Simulation summary

yttrium iron garnet (YIG) by PBE0 → atomic volume 12 Å³ per atom [measured: volume = 11.84 Å³/atom (diffraction)]
Mg2Cu (Fddd, #70) by HSE06+D3 → atomic volume 17 Å³ per atom [measured: volume = 18.22 Å³/atom (diffraction)]
BiTeI (bismuth telluroiodide) (P3m1, #156) by vdW-DF2 → atomic volume 44 Å³ per atom
La3Ni (Pnma, #62) by AM05 → atomic volume 28 Å³ per atom
Nb3Au (Pm-3n) by OFR2 → atomic volume 18 Å³ per atom [measured: volume = 17.66 Å³/atom (diffraction)]
Re2O7 (rhenium(VII) oxide) (P212121, #19) by PBE0 (remark: it relaxed far from the starting structure) → atomic volume 16 Å³ per atom [measured: volume = 14.38 Å³/atom (diffraction)]
Sn2P2Se6 (tin selenohypodiphosphate) (P21/c, #14) by vdW-DF-cx → atomic volume 25 Å³ per atom [measured: volume = 25.23 Å³/atom (diffraction)]
Dy3Ga5O12 (Ia-3d) by r2SCANh → atomic volume 11 Å³ per atom [measured: volume = 11.65 Å³/atom (300 K, diffraction)]
L12 NbRh3 by PET-OMATPES (a learned potential that was trained on r2SCAN), at its own relaxed structure and not DFT's → atomic volume 15 Å³ per atom [measured: volume = 14.34 Å³/atom (diffraction)]
NaCl-type yttrium monosulfide by MS2 → atomic volume 21 Å³ per atom [measured: volume = 20.65 Å³/atom (diffraction)]
Cu3CdTi4O12 (Im-3, #204) by r2SCAN0 → atomic volume 10 Å³ per atom [measured: volume = 10.09 Å³/atom (diffraction)]
MnPt (platinum manganese) (P4/mmm, #123) by revTPSS → atomic volume 14 Å³ per atom [measured: volume = 14.66 Å³/atom (diffraction)]
CdI2-type VCl2 (P-3m1) by PBE → atomic volume 25 Å³ per atom
ThOS (thorium oxysulfide) (P4/nmm, #129) by RPBE → atomic volume 18 Å³ per atom [measured: volume = 17.62 Å³/atom (100 K, diffraction)]
EuPd2Si2 (I4/mmm, #139) by vdW-DF2 → atomic volume 20 Å³ per atom
half-Heusler MnNiSb by PBEsol → atomic volume 16 Å³ per atom [measured: volume = 17.16 Å³/atom (diffraction)]
copper aluminate spinel by vdW-DF3-opt2 → atomic volume 10 Å³ per atom [measured: volume = 9.33 Å³/atom (diffraction)]
Eu9MgB20O41S2 (P63/m, #176) by LDA → atomic volume 10 Å³ per atom
Cs2HgSe2 (Pbam, #55) by HSE06 → atomic volume 43 Å³ per atom [measured: volume = 39.83 Å³/atom (100 K, diffraction)]
spinel cadmium chromite by vdW-DF2 → atomic volume 12 Å³ per atom [measured: volume = 11.34 Å³/atom (diffraction)]
CaPtO3 (Cmcm) by optB86b-vdW → atomic volume 11 Å³ per atom [measured: volume = 11.40 Å³/atom (diffraction)]
Pd2ZrGa (Fm-3m, #225) by r2SCAN → atomic volume 16 Å³ per atom
tetragonal Heusler Rh2FeSn by RPBE → atomic volume 16 Å³ per atom
BaHgS2 (Pmc21, #26) by optB88-vdW → atomic volume 28 Å³ per atom [measured: volume = 27.86 Å³/atom (296 K, diffraction)]
orthorhombic zinc monoantimonide (Pbca, #61) by RPBE → atomic volume 26 Å³ per atom [measured: volume = 24.41 Å³/atom (diffraction)]
GaF3 (gallium fluoride) (R-3c, #167) by r2SCANh → atomic volume 11 Å³ per atom [measured: volume = 11.77 Å³/atom (293 K, diffraction)]
Ti2AlN (P63/mmc, #194) by r2SCAN+D3 → atomic volume 13 Å³ per atom
hcp cadmium by r2SCAN+D3 → atomic volume 21 Å³ per atom [measured: volume = 21.59 Å³/atom (diffraction)]
RbBa2P5O15 (Pc, #7) by PBE → atomic volume 16 Å³ per atom [measured: volume = 14.94 Å³/atom (173 K, diffraction)]
ZrCl3 (zirconium trichloride) (P63/mcm, #193) by PBEsol → atomic volume 29 Å³ per atom [measured: ZrCl3 (C2/m): volume = 40.84 Å³/atom (diffraction)]
spinel CdFe2O4 (Fd-3m) by HSE06 → atomic volume 12 Å³ per atom
Ba5In4Te4S7 (Imm2, #44) by r2SCAN+D3 → atomic volume 32 Å³ per atom [measured: volume = 31.43 Å³/atom (293 K, diffraction)]